First-principles data

With DFT-r2SCAN, we obtain for a (131)-oriented surface of Mn3Ni2RhP3 (manganese nickel rhodium phosphide) [Amm2] (terminated by 2 P, with 2 Mn beneath) a work function of 4.50 eV.
With DFT-r2SCAN, we obtain for a (101)-oriented surface of Ba-Mg-Ag compound BaMg2Ag4 [I4/mmm] (Ba-terminated, with Mg beneath) a work function of 2.06 eV.
As measured, P (orthorhombic black phosphorus, Cmce) has a work function of 4.11 eV (UPS). With r2SCAN+rVV10, we obtain for a (0001)-oriented surface of rhombohedral P (P-terminated, with P beneath) a work function of 4.56 eV.
With DFT-r2SCAN, we obtain for the (101) surface of Ba5Sn3 [I4/mcm] (ending in Ba over Ba and Sn) a work function of 2.08 eV.
With DFT-r2SCAN, we obtain for a (130)-oriented surface of Sc-Pd-Zn compound ScPdZn [Cmcm] (Pd-terminated, with Sc beneath) a work function of 3.77 eV.
Calculations on a (210)-oriented surface of Ru4Al3B2 (ruthenium aluminum boride) [P4/mmm] (terminated by half a layer of Al, with Ru beneath) with DFT-r2SCAN yield a work function of 4.17 eV.
Calculations on a (100)-oriented surface of Co-Nb-Ga compound Co2NbGa [Fm-3m] (NbGa-terminated, with 2 Co beneath) with DFT-r2SCAN yield a work function of 4.09 eV.
With DFT-r2SCAN, we obtain for a (10-11)-oriented surface of C14 Fe2Hf (terminated by half a layer of Hf, with 2 Fe beneath) a work function of 4.00 eV.
Calculations on a (1-20)-oriented surface of Ge7Si9 [P1] (Ge3Si5-terminated, with Ge4Si4 beneath) with DFT-r2SCAN yield a work function of 4.86 eV.
With DFT-r2SCAN, we obtain for a (110)-oriented surface of Ir-Cu-Al compound IrCuAl2 [Cmme] (IrCuAl2-terminated, with IrCuAl2 beneath) a work function of 4.81 eV.
Calculations on the (110) surface of Cu2CdSnTe4 [I-42m] (ending in Cu2Te2 over CdSnTe2) with r2SCAN+rVV10 yield a work function of 5.27 eV.
Calculations on the (11-20) surface of HfZr3Ru4 [R-3m] (ending in HfZr3Ru4 over HfZr3Ru4) with DFT-r2SCAN yield a work function of 4.25 eV.
Calculations on the (211) surface of Tm3Ni6Al2 [Im-3m] (ending in Ni6Al2 over 2 Tm) with DFT-r2SCAN yield a work function of 4.13 eV.
With DFT-r2SCAN, we obtain for a (10-10)-oriented surface of ZnCuRhMg3Y3 [P-6] (Mg-terminated, with MgCu beneath) a work function of 3.40 eV.
With DFT-r2SCAN, we obtain for the (114) surface of V8GaC4 [C2/m] (ending in V8GaC4 over V8GaC4) a work function of 3.84 eV.
Calculations on a (101)-oriented surface of Y-Ru-In compound Y2Ru2In [Immm] (terminated by half a layer of In, with Y beneath) with DFT-r2SCAN yield a work function of 3.39 eV.